* rhombohedral ordered AlP₀.₅As₀.₅ (space group R3̄m, no. 166), P(Al)×, 52-atom supercell, elemental reference states: MACE-MPA-0 (machine-learned potential) energy of formation 1.22 eV
* rhombohedral ordered In₀.₅Ga₀.₅S₀.₅Se₀.₅ (space group R3m, no. 160), ultrathin sheet, 4-layer stack: HSE03 theoretical smallest direct gap 1.491 eV
* monoclinic Ti₆GaAl₅ (space group C2/m, no. 12): PET-MAD-S 1.6 (machine-learned potential) E_f -0.48 eV atom⁻¹
* tetragonal manganese distannide (space group I4/mcm, no. 140): PBE density of states within about 0.4 eV of the Fermi energy 0.620 states/eV per atom, spin polarization near EF -25.48 %, max. atomic spin moment ms 2.349 Bohr magnetons [experiment: ordered moment = 2.33 μB (tetragonal, for Mn, 4.2 K)]
* RuNiGe2 (space group P4/mmm), (110) surface, 8.5 Å film: r2SCAN vacuum work function 4.67 eV
* orthorhombic LaScO3 (space group Pnma), neutral O vacancy (5-fold site), 40-atom cell, from the pure elements: SevenNet-0 (machine-learned potential) energy of formation 6.94 eV
* cubic hafnium silicate (space group F4̄3m, no. 216), (110) surface, film thickness 5.9 Å: PBE average nearest-neighbor distance ⟨dNN⟩ 1.702 Å, film thickness measured between the outermost atomic centers 2.414 Å, minimum nearest-neighbour distance 1.629 Å
* rhombohedral ordered Hf₀.₂Zr₀.₈Se₂ (space group R3̄m, no. 166), Va(Se)× (site 2 of 5), 45-atom supercell, elemental reference states: PBEsol energy of formation 0.70 eV
* rock salt barium oxide (space group Fm3̄m, no. 225), (001) surface, film thickness 16.8 Å: PBEsol electron affinity (EA) 1.19 eV [experiment: BaO (Fm-3m): electron affinity = 1.3 eV]
* monoclinic ordered PbS₀.₈Te₀.₂ (space group C2/m, no. 12), (110) surface, film thickness 8.2 Å: r2SCAN+rVV10 (remark: doubtful: it includes the strain energy of another functional's geometry) γ_surf 0.49 J/m²
* MgZn2S2Se (space group P3m1), I substituting for Se, under +1.5% of biaxial strain in the (0001) plane (on the ordered crystal's own axes), 1 in 4: RPBE theoretical largest energy gap near the Fermi level 1.708 eV, theoretical occupied-unoccupied gap 0.000 eV
* orthorhombic TiNbB₂ (space group Amm2, no. 38), (010) surface, film thickness 4.9 Å: PBE γ_surf 3.54 J/m²
* CuAg3Br4 (space group P-43m): vdW-DF-cx electron band mass 0.19 m_e
* B31 nickel monosilicide, (100) surface, film thickness 5.1 Å: PBE average nearest-neighbor distance ⟨dNN⟩ 2.280 Å, film thickness measured between the outermost atomic centers 4.174 Å, minimum nearest-neighbour distance 2.266 Å
* TaN, (11-20) film, about 10 Å thick, with Nb for the outermost Ta: r2SCAN density of states within about 0.2 eV of the Fermi energy 0.421 states/eV per atom
* monoclinic TaTi₂Se₆ (space group C2/m, no. 12), ultrathin sheet, 1-layer slab: r2SCAN+SOC density of states within about 0.2 eV of the Fermi energy 0.426 states/eV per atom
* CuAu-type NiPt, (110) surface, film thickness 5.7 Å: PET-OMat-S (machine-learned potential) γ_surf 2.17 J/m²
* Fe2CoPt (space group Immm), (010) surface, 8.5 Å film: PBE theoretical band gap Eg 0.00 eV
* monoclinic ordered Si₂.₅Ge₀.₅C₂ (space group Cm, no. 8), Va(C)× (site 2 of 2), supercell of 30 atoms: PBE density of states within about 0.4 eV of the Fermi energy 0.117 states/eV per atom
* antifluorite magnesium germanide (space group Fm3̄m, no. 225), In(Ge), 1 in every 8 substituted: PBEsol (remark: doubtful) cell spin magnetic moment 0.331 Bohr magnetons, max. atomic spin moment ms 0.036 Bohr magnetons
* Sn3Ge5 (space group R3): r2SCAN a-axis lattice constant 10.35 Å, lattice parameter c 6.467 Å, density ρ 5.977 g/cm^3, average nearest-neighbor distance ⟨dNN⟩ 2.569 Å, mean Ge–neighbor distance (4 nearest neighbors) 2.604 Å
* wurtzite zinc telluride (space group P6₃mc, no. 186), (101̄0) surface, film thickness 11.1 Å: PBEsol theoretical smallest direct gap 1.688 eV [experiment: ZnTe (P63mc): band gap = 2.3 eV (nanostructure, micro-photoluminescence of single nanowires at room temperature)]
* monoclinic ordered Sb₂S₁.₅Te₁.₅ (space group C2/m, no. 12): PBE electron band mass 0.16 m_e
* trigonal In₃Ga₂AlAs₆ (space group P3m1, no. 156), Va(In)× (site 3 of 3), 36-atom supercell, elemental reference states: PBEsol (remark: doubtful) energy of formation 2.76 eV